Computed values

compound & symmetry & system & observed & functional & volume [Å³/atom] \\
\hline
ScGa2AlN4 & R-3m & - & - & DFT (PBEsol) & 9.6 \\
Al7P2As3Sb2 & R3m & +3% biaxial strain parallel to (10-10) & - & DFT (PBEsol) & 24.8 \\
InGeS & P4/nmm & - & - & HSE06 hybrid DFT & 21.1 \\
CdRh2In & Fm-3m & - & - & HSE06 hybrid DFT & 16.2 \\
VRh & P4/mmm & - & volume = 13.58 Å³/atom (diffraction) & MS-B86bl & 13.4 \\
Zr3NiN & Cmcm & - & - & r²SCAN+rVV10 & 16.0 \\
V4Ru6ZnIn & I4/mmm & - & - & HSE06 hybrid DFT & 13.8 \\
Ca3AsF3 & P2_1/m & - & - & DFT (PBEsol) & 21.0 \\
KBeAs & P-6m2 & - & - & MS2 & 22.5 \\
Al4N3P & P3m1 & external pressure of 12 GPa & - & OFR2 & 11.7 \\
ScAlO3 perovskite & Pnma & - & volume = 9.30 Å³/atom (283 K, diffraction) & r²SCAN+D3(BJ) & 9.2 \\
K2FeGeTe4 & I-42m & - & - & r2SCAN meta-GGA & 32.9 \\